At the GGA-PBEsol level, Ba$_{2}$NiHg (R3m, #160) shows a formation energy of -0.20 eV/atom.

At the GGA-PBEsol level, Pb$_{3}$Sn$_{2}$SeTe$_{4}$ (R-3m, #166) (remark: without LO-TO splitting) shows a highest optical phonon frequency at Γ of 135 cm-1.

At the HSE06 level, TaPt$_{2}$ (Cmcm, #63) (+0.75% axial strain in the [100] direction) shows a lowest zone-center optical phonon frequency (negative if imaginary) of 48.33 cm-1.

At the PET-OMAD-S (machine-learned potential) level, Mg2HgZn2Te5 (R3m) shows an elastic modulus C$_{44}$ of 11.51 GPa, a Poisson's ratio (Voigt–Reuss–Hill average) of 0.346, a polycrystalline longitudinal sound velocity of 3.304 km/s, a S-wave velocity of the polycrystalline material of 1.605 km/s and a Debye characteristic temperature from elastic data of 170.2 K.

At the rigid-ion Morse (force field) level, Ca2TiGeO6 (Fm-3m) shows a bulk modulus of 196 GPa.

At the rVV10 level, Ge$_{5}$SnS$_{5}$Te (P3m1, #156) ((0001)-plane biaxial strain: -2.4%) shows a lowest zone-center optical phonon frequency (negative if imaginary) of 20.49 cm-1.

According to BEEF-vdW, AgCu$_{5}$ (P4/mmm, #123) (P = 20 GPa) (remark: without LO-TO splitting) has a highest optical phonon frequency at Γ of 289 cm-1.

At the r²SCAN level, B8 magnesium telluride (under biaxial strain of +3% in the (11-20) plane, other dimensions fixed) shows an E(ε) − E(0) of 16.29 meV atom⁻¹ and an average in-plane stress (tensile positive) of 3.081 GPa.

According to MS-PBEl, RbIF (I4/mmm) has a theoretical minimum direct energy gap of 2.306 eV.

At the GW (G0W0 from r2SCAN) level, AlB$_{4}$N$_{5}$ (I-4m2, #119) (+2% axial strain in the [110] direction) shows a theoretical minimum direct energy gap of 5.225 eV.

At the HSE06 level, SnGeSe$_{4}$ (C2, #5) (-3% axial strain in the [100] direction) shows a theoretical band gap E$_{g}$ of 2.42 eV.

At the HSE06 level, AlInNb$_{2}$O$_{8}$ (P2, #3) shows a ρ of 5.735 g cm⁻³, a mean nearest-neighbour distance of 1.916 Å, a cell parameter a of 4.662 Å, a lattice parameter b of 5.644 Å, a c of 5.013 Å and an angle β between the conventional lattice vectors a and c of 89.89 degrees.

At the PBEsol+DMFT level, BaNi3Ga2 (P6/mmm) shows a maximum long-time d-shell magnetic moment in the paramagnetic phase of 0.050 μB, a max. d-shell μ$_{inst}$ of 0.950 μB and a QP mass enhancement of 1.223.

According to GGA-PBEsol, Sr$_{2}$Au$_{3}$Sn (R-3m, #166) has a mean density of states in a window of roughly ±0.2 eV centred on E$_{F}$ of 0.420 states/eV per atom, a Voigt–Reuss–Hill shear modulus of 28.03 GPa, a polycrystalline Young's modulus (Hill) of 74.32 GPa, an elastic modulus C$_{11}$ of 105.3 GPa, an elastic modulus C$_{12}$ of 46.22 GPa and an elastic modulus C$_{13}$ of 55.08 GPa.

According to r²SCAN, Sc2Mn2CoNi3 (Fmmm) has a net magnetic moment μ of 1.20 μ_B/atom.

At the GGA-PBEsol level, Li$_{2}$RaGeSe$_{4}$ (I-42m, #121) ((001)-plane biaxial strain: +0.8%) shows a lowest zone-center optical phonon frequency (negative if imaginary) of 52.85 cm-1.

At the MACE-MPA-0 (machine-learned potential) level, BaMg$_{3}$O$_{4}$ (Cmmm, #65) (remark: without LO-TO splitting) shows a highest optical phonon frequency at Γ of 560 cm-1.

At the rVV10 level, ScSiSe$_{3}$ (R-3, #148) shows a formation energy of -1.02 eV/atom.

According to r²SCAN, Hf$_{2}$ZrIr$_{6}$Pt$_{3}$ (C2/m, #12) ((001)-plane biaxial strain: -0.75%) has a volume of 15.4 Å^3/atom.

According to vdW-DF, AgSn2 (Fm-3m) (+0.8% biaxial strain in the (111) plane) has a lowest zone-center optical phonon frequency (negative if imaginary) of 64.60 cm-1.

According to AM05, SrCaYAgSe$_{4}$ (P2/m, #10) ((001)-plane biaxial strain: +0.8%) has a theoretical band gap E$_{g}$ of 0.94 eV.

According to HSE06, HfZr$_{3}$C$_{4}$ (Cm, #8) (lattice parameters set to HfZr$_{3}$B$_{4}$ values) has a theoretical band gap E$_{g}$ of 0.00 eV.

At the rVV10 level, Pb$_{2}$HgO$_{2}$I$_{2}$ (C2/m, #12) shows a bulk modulus of 36 GPa.

At the GGA-PBEsol level, LuScIn$_{4}$S$_{8}$ (C2/m, #12) shows a mean density of states in a window of roughly ±0.4 eV centred on E$_{F}$ of 0.379 states/eV per atom.

According to PET-MAD-S 1.6 (machine-learned potential), CsNa$_{2}$TaS$_{4}$ (I-42m, #121) has a bulk modulus of 24 GPa.

According to TASK, K2ScSbTe3S (Pm) (+1.2% uniaxial strain along [001]) has a theoretical minimum direct energy gap of 2.174 eV.

According to r²SCAN, Hf$_{2}$ZrN$_{4}$ (C2/m, #12) (remark: doubtful: two programs disagree under PBEsol) has a direction-averaged hole mass m$_{h}$ (harmonic mean) of 0.679 mₑ.

According to HSE06, InGa$_{5}$NPBi$_{4}$ (Pmm2, #25) has a mean density of states in a window of roughly ±0.4 eV centred on E$_{F}$ of 0.084 states/eV per atom.

According to r2SCAN+rVV10, Sc$_{6}$AsPS$_{4}$ (C2/m, #12) has a mean density of states in a window of roughly ±0.4 eV centred on E$_{F}$ of 0.429 states/eV per atom.

At the WC level, GaAl2N3 (Imm2) shows a theoretical minimum direct energy gap of 3.268 eV. When GaAl2N3 (alloy, P63mc) is measured, the band gap is 4.87 eV (film, optical transmittance and reflectance).

At the N12 level, TlGa$_{3}$Te$_{4}$S$_{4}$ (P1, #1) (remark: doubtful: the gap is so narrow that the bands may be inverted) shows a direction-averaged hole mass m$_{h}$ (harmonic mean) of 0.523 mₑ.

According to PET-OMat-S (machine-learned potential), Re$_{3}$FeB$_{4}$ (Pm, #6) has a Voigt–Reuss–Hill shear modulus of 125.4 GPa, a polycrystalline Young's modulus (Hill) of 331.8 GPa, a maximum zone-centre vibrational frequency of the computational cell of 796.5 cm-1, a Poisson's ratio (Voigt–Reuss–Hill average) of 0.322, a polycrystalline longitudinal sound velocity of 5.832 km/s and a S-wave velocity of the polycrystalline material of 2.986 km/s.